First-principles data

Task: estimate the SevenNet-0 (machine-learned potential) result for Ta3HfO8 (P4/mmm, #123).
Answer: cell volume per atom 10.6 Å3/atom

Q: What does SevenNet-l3i5 (machine-learned potential) give for Co2WSi (Fm-3m, #225)?
A: The ΔHf is -0.17 eV per atom.

Task: estimate the PET-OMAD-S (machine-learned potential) result for 2H-elemental silver (+1% uniaxial strain along [0001], other dimensions held).
Answer: strain energy Es 0.986 meV atom⁻¹ and uniaxial stress (tension positive) 1.900 GPa

Task: estimate the PET-OMat-S+D3(BJ) (machine-learned potential) result for MoWS2Se2 (P3m1, #156).
Answer: softest optical mode frequency at q = 0 (negative if unstable) 15.70 cm-1

Q: What does r2SCAN give for Hf8Si7Ge (C2/m, #12)?
A: The D(E) averaged from about 0.4 eV below to about 0.4 eV above EF is 0.415 states/eV per atom.

Task: estimate the PBE result for Zn5HgS3Te3 (P3m1).
Answer: ΔHf -0.48 eV per atom

Task: estimate the LDA result for MoNbS4 (R3m, #160) (+1.6% uniaxial strain along [1-100], other dimensions held).
Answer: calculated band-gap energy 0.00 eV

Q: What does AM05 give for Ga2Cu9Au (P3m1, #156) (+1.6% biaxial strain in the (0001) plane, other dimensions held) (remark: doubtful)?
A: The D(E) averaged from about 0.4 eV below to about 0.4 eV above EF is 0.321 states/eV per atom.

Task: estimate the revPBE result for PbGe2SnTe5 (P3m1, #156) (+2% biaxial strain in the (0001) plane, other dimensions held).
Answer: calculated band-gap energy 0.00 eV

Task: estimate the PBEsol result for Pt8Ga2Te (P4/mmm).
Answer: D(E) averaged from about 0.4 eV below to about 0.4 eV above EF 0.441 states/eV per atom

Task: estimate the PBEsol result for ScInO3 (Cm, #8).
Answer: effective mass of electrons 0.38 m₀

Q: What does PBE give for PbGeSTe (R3m, #160) (remark: doubtful: it includes the strain energy of another functional's geometry)?
A: The ΔHf is -0.27 eV per atom.

Q: What does MACE-MPA-0 (machine-learned potential) give for FeScRbN2 (P-4m2, #115) (remark: not the ground state)?
A: The ΔHf is -0.54 eV per atom.

Q: What does PET-OMat-S (machine-learned potential) give for VTaO4 (P-421m, #113)?
A: The bulk modulus K is 209 GPa.

Task: estimate the HSE06 result for Zn3Hg3S5Se (P3m1, #156).
Answer: calculated band-gap energy 0.60 eV

Task: estimate the PBEsol result for face-centered cubic titanium.
Answer: bulk modulus K 116 GPa
Measurements on Ti (P63/mmc) find a bulk modulus of 105 GPa.